Simulation summary

Cl2Zn [P42/nmc], free-standing 2D crystal, 2-layer by vdW-DF-cx -> ionization energy 7.69 eV
GaIn5Se4Te2 [Cm], free-standing 2D crystal, 1 monolayer by r2SCAN+rVV10 (remark: doubtful) -> ionization energy 5.84 eV
zinc blende GaP [F-43m], (110)-oriented surface, 13.5 Å thin film by DFT (r2SCAN) -> ionization energy 5.58 eV [experiment: ionisation energy = 5.95 eV ((110) face)]
hexagonal CdTe, (10-10)-oriented surface, 8.1 Å thin film by hybrid DFT (HSE06) -> ionization energy 5.82 eV [experiment: CdTe (F-43m): ionisation energy = 5.9 eV (photoemission threshold)]
lonsdaleite-type Sn, (0001)-oriented surface, H-terminated 3.8 Å slab by vdW-DF-C09 -> ionization energy 4.94 eV
ordered Sc0.75In0.25N [P4/mmm], (110)-oriented surface, 6.8 Å thin film by DFT-PBEsol -> ionization energy 3.96 eV
CN4Si2 [Aea2], (100)-oriented surface, 11.1 Å thin film by DFT-PBE -> ionization energy 6.57 eV
r-BN, free-standing 2D crystal, 4-layer by rev-vdW-DF2 (remark: doubtful) -> ionization energy 5.62 eV
ordered LiCl0.75Br0.25 [R-3m], (11-20)-oriented surface, 3.7 Å thin film by DFT-PBEsol -> ionization energy 6.55 eV
monoclinic GaTe, free-standing 2D crystal, 2-layer by PBE+D3(BJ) -> ionization energy 4.91 eV [experiment: GaTe (C2/m): ionisation energy = 4.95 eV]
ordered ZrS1.5Te0.125Se0.375, free-standing 2D crystal by DFT-PBEsol -> ionization energy 5.74 eV
In2NP [P3m1], (11-20) surface, 3.9 Å film by DFT-PBE -> ionization energy 5.33 eV